Simulation summary

We ran MACE-MPA-0 (machine-learned potential) on tetragonal SrCuCrAs2 [I-4m2] and found that its lowest optical phonon frequency at Γ (imaginary shown as negative) is 83.26 cm-1.
We ran r²SCAN on a (11-20) slab of trigonal Pt2NiCuAl6 [P3m1] (4.1 Å film) and found that its calculated E_g is 0.00 eV.
When a (11-20) slab of trigonal HfZrBiSb [P-3m1] (6.2 Å film) is calculated with LDA, the electronic density of states near the Fermi level (within about 0.2 eV) is 0.579 states/eV per atom.
When the As(Si) defect in orthorhombic beryllium silicon nitride [Pna21] (1 in 8) is calculated with HISS (remark: doubtful: the cell isn't fully relaxed), the calculated largest energy gap near the Fermi level is 3.613 eV, the calculated HOMO-LUMO gap is 2.109 eV, the total magnetic moment per cell is 1 μB and the maximum local spin moment is 0.221 μB.
When the neutral Pd(Ag) defect in monoclinic PdAgCu4Sn2 [Pm] (32-atom cell) is calculated with r²SCAN, the average outward displacement of the defect's nearest neighbors is -0.032 Å and the maximum host-atom displacement is 0.088 Å.
We ran SevenNet-l3i5 (machine-learned potential) on Mg substituting for Pd (site 1 of 2) in D022 TaPd3 [I4/mmm] (1 in 27) and found that its substitutional energy is 0.66 eV.
We ran MS-PBEl on monoclinic Cs2TeO2F4 [C2/m] and found that its CBM effective mass is 0.91 m_e.
When the Si(P) defect in triclinic MgMn2P2O8F2 [P-1] (1 in 4) is calculated with HSE, the unit cell dimension a is 5.097 Å, the lattice parameter b is 5.344 Å, the unit cell dimension c is 7.117 Å, the average distance from the dopant site to its 4 nearest neighbors is 1.626 Å and the lattice volume change on a per-atom basis is -1.639 %.
We ran GGA-PBEsol on a (001) slab of tetragonal MnAlSi [P4/nmm] (22.8 Å film) and found that its magnetization M is 0.55 μB/atom.
When a (001) slab of orthorhombic Y2Ge3 [Immm] (4.2 Å film) is calculated with r2SCAN+SOC, the surface energy σ is 1.80 J m⁻².
When a neutral Sn vacancy (7-fold site) in Co3Sn7 [Im-3m] (40-atom cell, Co-rich) is calculated with AM05 (remark: doubtful: it includes the strain energy of another functional's geometry), the formation energy E_f is 0.04 eV.
We ran EAM (force field) on a (11-20) slab of trigonal Ta2W3Mo4 [P-3m1] (8.9 Å film) and found that its surface energy σ is 2.31 J m⁻².
Experimentally, CrI3 (R-3) has an ordered moment of 3 μB (for Cr, 4 K, neutron powder diffraction). When CrI3 [P-31m] is calculated with MS1, the maximum local spin moment is 3.049 μB.
When orthorhombic Mg4HgSeTe4 [Imm2] is calculated with MS1, the CBM effective mass is 0.22 m_e.
We ran r2SCAN+D3(BJ)+SOC on Ga substituting for Sn in Pd2Sn [Pnma] (1 in 8) and found that its electronic density of states near the Fermi level (within about 0.4 eV) is 0.316 states/eV per atom.
When the In(Pd) defect in tetragonal PdNiGe [P4/nmm] (12.5% In) is calculated with r2SCAN+rVV10, the electronic density of states near the Fermi level (within about 0.4 eV) is 0.381 states/eV per atom.
We ran r²SCAN on monoclinic Sr2Ca2SnPb3Te8 [C2/m] and found that its atomic volume is 35.0 A^3/atom.
When a (100) slab of monoclinic Ag2Zn8Ga [C2/m] (20.1 Å film) is calculated with HSE (remark: doubtful), the electronic density of states near the Fermi level (within about 0.2 eV) is 0.235 states/eV per atom.
We ran DD-RSH-CAM on the Zn(W) defect in tetragonal tungstic oxide [P-421m] (1 in 8) and found that its calculated HOMO-LUMO gap is 1.629 eV, its total magnetic moment per cell is 2 μB and its maximum local spin moment is 1.271 μB.
We ran LDA on a (010) slab of monoclinic Sc2GaAlN4 [C2/m] (6.1 Å film) (remark: doubtful: it includes the strain energy of another functional's geometry) and found that its surface energy σ is 2.52 J m⁻².
When a (010) slab of monoclinic BaAgF6 [C2/m] (3.8 Å film) is calculated with LDA (remark: doubtful), the surface energy σ is 0.43 J m⁻².
We ran r²SCAN on rhombohedral Hf2ZrNbN4 [R-3m] and found that its unit cell dimension a is 3.195 Å and its unit cell dimension c is 31.25 Å.
Measurements on NbNi2Ga (Fm-3m) find a band gap of 0 eV (a metal, no gap). We ran r²SCAN on Heusler NbNi2Ga [Fm-3m] and found that its calculated E_g is 0.00 eV.
We ran HSE on a (100) slab of tetragonal Ta5Ga3 [I4/mcm] (10.2 Å film) (remark: doubtful: it includes the strain energy of another functional's geometry) and found that its surface energy σ is 2.85 J m⁻².
When the (10-10) surface of KPbBi [P63mc] (12.0 Å film) is calculated with GGA-PBEsol, the surface energy σ is 0.52 J m⁻².
When a (110) slab of orthorhombic LaNiAu2 [Cmcm] (11.5 Å film) is calculated with r2SCAN+rVV10, the calculated E_g is 0.00 eV.
We ran PET-OMat-S (machine-learned potential) on tetragonal ScIn2AlN4 [I-4] and found that its formation energy is -0.73 eV/atom.
When the neutral Hf(i) defect in orthorhombic MgHfNi2Bi2 [Fdd2] (24-atom cell) is calculated with r²SCAN (remark: doubtful: the moment doesn't fit the electron count, so bands are partly filled on this k-mesh), the total magnetic moment per cell is 1.824 μB and the maximum local spin moment is 0.544 μB.
We ran GFN1-xTB (tight binding) on orthorhombic Ti3VN2 [Imma] and found that its atomic volume is 10.9 A^3/atom.
When the Bi(Se) defect in tetragonal CdZn2SSe2 [I-4m2] (1 in 10) is calculated with HSE, the calculated largest energy gap near the Fermi level is 0.800 eV, the calculated HOMO-LUMO gap is 0.800 eV, the total magnetic moment per cell is 1 μB and the maximum local spin moment is 0.241 μB.
In the lab, Mn3Si (Fm-3m) shows an ordered moment of 2 μB (Heusler type, for Mn, Mn I site, approximate). We ran GGA-PBEsol on Heusler-type trimanganese silicide (remark: doubtful) and found that its electronic density of states near the Fermi level (within about 0.4 eV) is 0.957 states/eV per atom, its spin polarization near E_F is 64.64 % and its maximum local spin moment is 2.195 μB.
When the S(Se) defect (next to 3 Sb) in trigonal Sn2Sb2Se5 [P-3m1] (2.86% S) is calculated with r2SCAN+rVV10, the calculated largest energy gap near the Fermi level is 0.267 eV and the calculated HOMO-LUMO gap is 0.267 eV.